DFT-PBEsol run on KCs4ClI4 [Immm, #71] finished: θD^el = 105.0 K
DFT-PBEsol run on ZnP2 [I4122, #98] finished: frequency of the lowest Γ-point optical mode (negative values denote imaginary frequencies) = 94.65 1/cm, average lattice thermal conductivity at room temperature = 8.010 W m-1 K-1, phonon thermal conductivity κph in the plane normal to c at room temperature = 6.693 W m-1 K-1, lattice thermal conductivity κL along c at room temperature = 10.64 W m-1 K-1, orientation-averaged phonon thermal conductivity at room temperature for isotopically pure material = 8.226 W m-1 K-1; vs measured: ZnP2 (P41212): thermal conductivity 14 W/(m K) (single crystal, 300 K)
DFT-PBEsol run on Ag2CuCoSr4N2 [I4/mmm, #139] finished: electronic density of states near the Fermi level (within about 0.2 eV) = 0.485 states/eV per atom, spin polarization around the Fermi energy = -17.63 %, maximum local spin moment = 0.851 μB
DFT (r2SCAN) run on Sn2Pb3BeTe6 [C2/m, #12] finished: average of the 6 shortest interatomic distances from the Be site = 2.905 Å